Computed values

Q: What does v2-sregTM give for Cr7S8 [C2/m] (remark: not the ground state)?
A: The net moment is 1.21 μB per atom.

Experimentally, unstrained SiC (cubic, F-43m) has a smallest direct gap of 6.0 eV (300 K).
Task: estimate the HSE result for 87R-SiC [R3m] (+1.6% biaxial strain in the (0001) plane).
Answer: calculated smallest direct gap 4.080 eV, energy relative to the unstrained cell 10.00 meV/atom and mean in-plane stress, positive in tension 9.445 GPa

Q: What does GGA-PBEsol give for Sc3Cu2Hg [P4/mmm]?
A: The density of states within about 0.2 eV of the Fermi level is 0.736 states/eV per atom, the shear modulus (Hill average) is 43.14 GPa, the Young's modulus (Hill average) is 112.4 GPa, the elastic constant C11 is 133.1 GPa, the elastic constant C12 is 73.33 GPa and the elastic constant C13 is 76.41 GPa.

Task: estimate the GGA-PBEsol result for La3Li3Bi4 [I-43d].
Answer: density 8.245 g/cm³, mean distance to the nearest neighbour 2.885 Å, lattice constant a 10.09 Å and mean distance from the Li site to its 8 nearest neighbours 2.943 Å

Q: What does HSE give for MnCoPd2Ni8 [P-1] (+1.6% isotropic strain within the (001) plane) (remark: doubtful)?
A: The density of states within about 0.4 eV of the Fermi level is 0.245 states/eV per atom.

Task: estimate the MS-B86bl result for FeMnSe3 [Cmc2_1] (remark: doubtful: it includes the strain energy of another functional's geometry).
Answer: energy of formation -0.24 eV per atom

Q: What does r²SCAN give for HfCuSiAs [P4/nmm] (applied [001]–[100] shear of +2.25%)?
A: The calculated band gap is 0.00 eV.

Q: What does GGA-PBEsol give for Mo5Al2C3 [R-3m] (in the V5Al2C3 lattice)?
A: The density of states within about 0.2 eV of the Fermi level is 0.601 states/eV per atom.

Measurements on unstrained NbC0.5 (alloy, orthorhombic) find a band gap of 0 eV (a metal, no gap).
Q: What does vdW-DF2 give for Nb2C [P-3m1] (+2% biaxial strain in the (11-20) plane, other dimensions held)?
A: The calculated band gap is 0.00 eV.

Task: estimate the AM05 result for alpha-Ta2C [P-3m1].
Answer: elastic constant C13 153.7 GPa, elastic constant C33 530.5 GPa, elastic constant C44 140.0 GPa, Poisson's ratio (Hill average) 0.269, longitudinal speed of sound in a polycrystal 5.625 km/s and transverse speed of sound in a polycrystal 3.161 km/s

Task: estimate the HSE result for Tl2HCl [P4/mmm].
Answer: calculated band gap 1.11 eV

Task: estimate the GGA-PBEsol result for Ag2SnSbSe4 [P2/m] (-1.2% isotropic strain within the (001) plane).
Answer: volume 22.3 Å³ per atom

Q: What does LAK give for Rb2TiWN4 [I-4] (+2% isotropic strain within the (001) plane)?
A: The mean electron mass is 0.57 electron masses.

In experiments on unstrained ScRhGe (P-62m), a = 6.672, c = 3.794 Å.
Task: estimate the r²SCAN result for ScRhGe [P-62m] (+1.6% uniaxial deformation along [11-20]).
Answer: lattice constant a 6.675 Å, lattice constant c 3.815 Å, density 7.394 g/cm³, mean distance to the nearest neighbour 2.612 Å, shortest distance from Rh to its first shell of neighbours 2.511 Å and longest distance from Rh to its first shell of neighbours 3.123 Å

Q: What does GGA-PBEsol give for AuAgC4P4 [P2/c]?
A: The volume is 22.9 Å³ per atom.

Q: What does vdW-DF3-opt1 give for Y5Cu4Ga [P4/mmm] (remark: doubtful: it includes the strain energy of another functional's geometry)?
A: The energy of formation is -0.34 eV per atom.

In the lab, unstrained PbZrO3 (Pbam) shows a volume of 14.27 Å³/atom (100 K, diffraction).
Task: estimate the SevenNet-0 (machine-learned potential) result for PbZrO3 [R-3] (+1.5% uniaxial deformation along [0001]).
Answer: volume 18.4 Å³ per atom

Task: estimate the HSE result for Be4OsGe [F-43m].
Answer: density of states within about 0.2 eV of the Fermi level 0.120 states/eV per atom

Task: estimate the r2SCAN+D3(BJ) result for C10H8I2N2Pt [C2/c] (P = 2 GPa).
Answer: longest distance from N to its first shell of neighbours 1.359 Å and change in volume -10.36 %

Task: estimate the r²SCAN result for CuHgAlTe3 [Cm].
Answer: volume 29.9 Å³ per atom

Q: What does HSE06@PBE give for Ga4Al2P3As3 [Pm]?
A: The calculated band gap is 1.92 eV.

Task: estimate the MS-PBEl result for MgGe2I6 [C2/m].
Answer: mean electron mass 0.44 electron masses

Task: estimate the SevenNet-l3i5 (machine-learned potential) result for In5GaAs3Sb3 [Pmm2].
Answer: volume 31.9 Å³ per atom

Q: What does HSE give for GeSb2Se2Te2 [R-3m] (remark: doubtful: it includes the strain energy of another functional's geometry)?
A: The energy of formation is 0.10 eV per atom.